DFT results

With HSE, we obtain for B-tantalum(V) oxide (space group C2/c) (at a pressure of 9 GPa) a calculated energy band gap of 4.91 eV. Experiment gives Ta2O5 (phase not stated) at ambient pressure a band gap of 3.85 eV (crystalline).

Calculations on YAP (yttrium monoaluminate) with MACE-MPA-0+D3(BJ) (machine-learned potential) yield a volume per atom of 10.3 Å^3/atom. Experiment gives YAlO3 (P63/mmc) a volume of 12.34 Å³/atom (diffraction).

Calculations on CsKMnF$_{2}$Cl$_{4}$ (space group I$\bar{4}$m2) with WC yield a volume per atom of 25.3 Å^3/atom.

With r²SCAN, we obtain for K2ScCl5 (space group P4/mmm) (remark: without LO-TO splitting) a highest-frequency Γ mode without LO–TO splitting of 344 cm^-1.